HfRhAgSn (F-43m, #216) was studied in MACE-MPA-0 (machine-learned potential), where its lowest zone-center optical phonon frequency (negative if imaginary) equals 74.58 1/cm.

ordered KSn2Se0.5S3.5 (P1, #1) (+3% biaxial strain parallel to (010)) was studied in r2SCAN meta-GGA, where its strain energy per atom equals 5.851 meV per atom and its mean in-plane stress σ∥ (positive = tensile) equals 1.022 GPa.

ordered Nb3Mo0.25W0.75 (I4/mmm, #139) (-0.5% biaxial strain parallel to (001)) was studied in r2SCAN meta-GGA, where its lattice parameter along the a axis equals 9.184 Å, its c-axis length equals 6.538 Å, its ρ_calc equals 10.61 g/cm^3, its average nearest-neighbor distance equals 2.815 Å, its shortest Mo–neighbor distance in the first coordination shell equals 2.814 Å and its maximum first-shell Mo–neighbour separation r_max equals 2.814 Å.

Within HSE06 hybrid DFT, HfMnRhGe (F-43m, #216) is found to have a calculated lowest direct bandgap of 1.474 eV, an arithmetic mean of the Voigt and Reuss shear moduli of 109.6 GPa, a VRH-averaged elastic modulus E of 279.2 GPa, a C11 of 349.0 GPa, a C12 of 134.8 GPa and a C44 of 111.2 GPa.

Within DSH, ScInPbBr6 (P312, #149) is found to have a calculated band gap of 4.3 eV.

TaPt7 (C2/m, #12) was studied in PBEsol+SOC, where its N(E) within ~0.2 eV of EF equals 0.789 states/eV per atom.

Within DFT (PBEsol), NbIrPb (F-43m, #216) is found to have an atomic volume of 20 A^3/atom.

Ti3Sn (Pm-3m) (-1.6% biaxial strain in the (001) plane) was studied in r2SCAN+SOC, where its atomic volume equals 18 A^3/atom.

Within DFT (PBEsol), KAgGe2H6 (Pm, #6) is found to have a lowest zone-center optical phonon frequency (negative if imaginary) of 36.80 1/cm, an orientationally averaged electronic relative permittivity εr,∞ of 4.532 and a polarization-averaged long-wavelength refractive index of 2.129.

Within DFT (PBEsol), Fe3PdNi12 (P4/mmm, #123) is found to have a lattice parameter along the a axis of 3.515 Å, a c-axis length of 14.02 Å, a ρ_calc of 9.379 g/cm^3, an average nearest-neighbor distance of 2.452 Å, a shortest Ni–neighbor distance in the first coordination shell of 2.432 Å and a maximum first-shell Ni–neighbour separation r_max of 2.557 Å.

Within SevenNet-0 (machine-learned potential), fluorite-type CoSi2 (Fm-3m, #225) is found to have an atomic volume of 13 A^3/atom. Measurements on CoSi2 (Fm-3m) find a volume of 12.87 Å³/atom (diffraction).

Ba4AgAu2Bi (R3m) (R3m order with 25% unlike pairs) was studied in GAM, where its N(E) within ~0.4 eV of EF equals 0.638 states/eV per atom.

Ca2NiN2 (I4/mmm, #139) (strained +3.6% in shear between [001] and [110]) was studied in HSE06 hybrid DFT, where its average nearest-neighbor distance equals 2.032 Å, its shortest Ca–neighbor distance in the first coordination shell equals 2.460 Å and its maximum first-shell Ca–neighbour separation r_max equals 2.529 Å.

ordered AgCdIn0.5Ga0.5 (Pm, #6) (+2.4% biaxial strain parallel to (001)) was studied in r2SCAN meta-GGA, where its N(E) within ~0.2 eV of EF equals 0.318 states/eV per atom, its strain energy per atom equals 5.865 meV per atom and its mean in-plane stress σ∥ (positive = tensile) equals 1.834 GPa.

Hf3Cr2In3 (Immm, #71) (non-spin-polarized) was studied in optB88-vdW (remark: doubtful: it includes the strain energy of another functional's geometry), where its total energy with respect to the ferromagnetically initialized calculation equals 100.8 meV per Cr atom.

ordered MgSi0.25Ge0.75P0.5As1.5 (P1, #1) was studied in EV93, where its calculated lowest direct bandgap equals 1.595 eV.